DFT results

## tetragonal Rb3TaO8 in I-42m, No. 121
PET-OMAD-S (machine-learned potential) results
remark: without LO-TO splitting
ω_max(Γ): 885 1/cm
lab value: highest zone-centre phonon = 831 cm⁻¹ (powder, room-temperature Raman)

## InGa6As5Sb2 in Imm2
PET-OMat-S (machine-learned potential) results
remark: without LO-TO splitting
ω_max(Γ): 249 1/cm

## rhombohedral BaCu2Al in R-3m, No. 166, under uniaxial strain of +0.75% in the [0001] direction
DFT-r2SCAN results
remark: without LO-TO splitting
ω_max(Γ): 316 1/cm

## tetragonal SrMg2H6 in P4/mmm, No. 123, at a pressure of 8 GPa
N12 results
remark: without LO-TO splitting
ω_max(Γ): 2154 1/cm

## tetragonal HfRhAu2 in P4/mmm, No. 123
PET-OMat-S (machine-learned potential) results
remark: without LO-TO splitting
ω_max(Γ): 172 1/cm

## tetragonal Fe3InAl2 in P4/mmm, No. 123
DFT-PBEsol results
remark: without LO-TO splitting
ω_max(Γ): 343 1/cm

## MnSb2 in I4/mcm
DFT-PBEsol results
remark: without LO-TO splitting
ω_max(Γ): 199 1/cm

## tetragonal Cs2N3I in P4/mbm, No. 127
DFT-r2SCAN results
remark: without LO-TO splitting
ω_max(Γ): 2170 1/cm

## orthorhombic Ba2Lu2AgAuSe2Te4 in Amm2, No. 38
PET-OMAD-S (machine-learned potential) results
remark: without LO-TO splitting
ω_max(Γ): 169 1/cm

## PbSi5C6 in Pmm2
DFT-PBEsol results
remark: without LO-TO splitting
ω_max(Γ): 877 1/cm

## monoclinic BiSeBr in P21/m, No. 11, [010], [100] shear strain component = +3.38%
DFT (LDA) results
remark: without LO-TO splitting
ω_max(Γ): 185 1/cm
lab value: BiSeBr (Pnma): highest zone-centre phonon = 180 cm⁻¹ (film, Raman)

## rhombohedral Ag3InSnBi in R3, No. 146
DFT-HSE06 results
remark: without LO-TO splitting
ω_max(Γ): 186 1/cm